{"formula": "ZrSeHI", "sg": "R3m", "case": "sheet, 2 layers", "xc": "DFT (LDA)", "remark": "doubtful", "E_vac − E_CBM [eV]": 2.78}
{"formula": "Nb5SiAs2", "sg": "C2/c, monoclinic", "xc": "r2SCAN+D3(BJ)-ATM", "DOS within ~0.4 eV of EF [states/eV per atom]": 0.513}
{"formula": "Sc2CuGa3", "sg": "P3m1", "xc": "PET-OMAD-S (machine-learned potential)", "incompressibility [GPa]": 88}
{"formula": "ReNbS2Te2", "sg": "Imm2, orthorhombic", "case": "(110)-oriented surface, 15.3 Å thick layer", "xc": "DFT (PBEsol)", "DOS within ~0.2 eV of EF [states/eV per atom]": 0.498}
{"formula": "MgPt2Al", "sg": "P4/mmm", "case": "(110) surface, 4.1 Å film", "xc": "DFT (r2SCAN)", "calculated band gap [eV]": 0.00}
{"formula": "Tl2PdCl6", "sg": "Fm-3m, cubic", "case": "(111)-oriented surface, 11.2 Å thick layer", "xc": "DFT (PBEsol)", "calculated minimum direct band gap [eV]": 1.088}
{"formula": "Cu2ThBa2S5", "sg": "C2/m, monoclinic", "case": "Mn substituting for Cu, 1/6 substitution", "experiment": "undoped Cu2ThBa2S5 (C2/m): band gap 1.86 eV (single crystal, single-crystal optical measurement)", "xc": "r2SCAN+rVV10", "calculated widest DOS gap near the Fermi level EF [eV]": 0.657, "calculated energy of the lowest unoccupied state relative to the highest occupied state [eV]": 0.087}
{"formula": "PtSn2S6", "sg": "R-3, rhombohedral", "case": "2D sheet, 1-layer-thick film", "xc": "rev-vdW-DF2", "valence band maximum below the vacuum level [eV]": 6.88}
{"formula": "YZn2Al2", "sg": "I4/mmm", "case": "neutral Al vacancy, 25-atom cell", "xc": "DFT (PBEsol)", "DOS within ~0.4 eV of EF [states/eV per atom]": 0.373}
{"formula": "BaPd2Al", "sg": "R-3m", "xc": "MS0", "DOS within ~0.4 eV of EF [states/eV per atom]": 0.457}
{"formula": "WSnCdO6", "sg": "P42nm, tetragonal", "xc": "DFT (PBEsol)", "incompressibility [GPa]": 176}
{"formula": "AcLi2NaP2", "sg": "P-3m1, trigonal", "case": "Sr substituting for Ac, doped with 25% strontium", "xc": "r2SCAN+SOC", "calculated widest DOS gap near the Fermi level EF [eV]": 1.322, "calculated energy of the lowest unoccupied state relative to the highest occupied state [eV]": 0.000}
{"formula": "ZrSiO4", "sg": "I41/amd, tetragonal", "case": "Sc substituting for Zr, doped with 25% scandium", "experiment": "undoped ZrSiO4 (body-centred tetragonal, I41/amd): band gap 6.5 eV (approximate)", "xc": "DFT (PBEsol)", "calculated widest DOS gap near the Fermi level EF [eV]": 4.678, "calculated energy of the lowest unoccupied state relative to the highest occupied state [eV]": 0.000}
{"formula": "Ru3MnNb2", "sg": "P4/mmm, tetragonal", "xc": "DFT (PBEsol)", "V/N [Å³ per atom]": 14.8}
{"formula": "Ta5As2P3", "sg": "P-6m2, hexagonal", "case": "Ge substituting for As, 1/6 substitution", "xc": "rev-vdW-DF2", "remark": "doubtful: it includes the strain energy of another functional's geometry", "energy of substitution [eV]": 1.21}
{"formula": "Ti2Al", "sg": "P-62m", "xc": "DFT (LDA)", "DOS within ~0.2 eV of EF [states/eV per atom]": 0.742}
{"formula": "Pt2NiRu5", "sg": "C2/m, monoclinic", "xc": "DFT (PBEsol)", "DOS within ~0.4 eV of EF [states/eV per atom]": 1.204, "mixing energy relative to Ru5Pt3 and Ru5Ni3 in the C2/m structure [meV atom⁻¹]": 13.81}
{"formula": "GaP", "sg": "R-3m, rhombohedral", "experiment": "GaP (sphalerite): band gap 2.3 eV", "xc": "DFT (PBEsol)", "calculated band gap [eV]": 0.69}
{"formula": "MnFeS3", "sg": "P21/m", "xc": "DFT (r2SCAN)", "remark": "doubtful", "V/N [Å³ per atom]": 17.2}
{"formula": "InZn2Ba4", "sg": "R-3m, rhombohedral", "case": "(10-11)-oriented surface, 14.6 Å thick layer", "xc": "BEEF-vdW", "remark": "doubtful: it includes the strain energy of another functional's geometry", "specific surface energy [J/m2]": 0.42}
{"formula": "SnPb6S7", "sg": "Immm, orthorhombic", "case": "neutral Cu interstitial, 28-atom simulation cell, with respect to the elemental phases", "xc": "DFT (PBEsol)", "remark": "doubtful: it relaxed to a cell whose proportions differ from the given one's by over 8%", "formation energy E_f [eV]": 1.13}
{"formula": "MgCd3SeTe3", "sg": "P3m1", "xc": "DFT (PBEsol)", "remark": "without LO-TO splitting", "highest Γ-point phonon frequency [cm⁻¹]": 262}
{"formula": "InPd4PtGe", "sg": "P4/mmm, tetragonal", "case": "Ag substituting for Pt, 1/4 substitution", "xc": "optB88-vdW", "DOS within ~0.4 eV of EF [states/eV per atom]": 0.335}
{"formula": "Pt3S2TeSe3", "case": "2D sheet", "xc": "DFT (LDA)", "remark": "doubtful", "E_vac − E_CBM [eV]": 4.84}
{"formula": "Ta2NbWS8", "sg": "P-6m2", "case": "Fe substituting for W, 1 in 4", "xc": "HSE12", "total spin moment per cell [μB]": 2.222, "maximum site-projected spin moment [μB]": 3.721}
{"formula": "SrHN", "sg": "I4mm", "xc": "PET-MAD-S 1.6+D3(BJ) (machine-learned potential)", "formation enthalpy [eV/atom]": -0.84}
{"formula": "Y4CTe2", "sg": "C2/m", "case": "(001) surface, 14.6 Å film", "xc": "DFT (LDA)", "E_vac − EF [eV]": 3.18}
{"formula": "ZrNiAuAl", "sg": "P-3m1", "case": "(10-10) surface, 3.7 Å film", "xc": "N12", "calculated band gap [eV]": 0.00}
{"formula": "ZnIr4Ca2Ge3", "sg": "P-4m2, tetragonal", "case": "neutral Ca vacancy, 30-atom supercell", "xc": "DFT (r2SCAN)", "DOS within ~0.4 eV of EF [states/eV per atom]": 0.334}
{"formula": "TlAuBr4", "sg": "C2/m, monoclinic", "case": "2D sheet, 1-layer-thick film", "xc": "rVV10", "valence band maximum below the vacuum level [eV]": 6.65}
{"formula": "PtAg4Cu3", "sg": "Pmmm", "xc": "DFT (LDA)", "DOS within ~0.4 eV of EF [states/eV per atom]": 0.291}
{"formula": "FeCl4", "sg": "Cmmm, orthorhombic", "case": "neutral Fe self-interstitial, in the chlorine-rich limit, using a cell of 30 atoms", "xc": "BEEF-vdW", "remark": "doubtful: it includes the strain energy of another functional's geometry", "formation energy E_f [eV]": -0.60}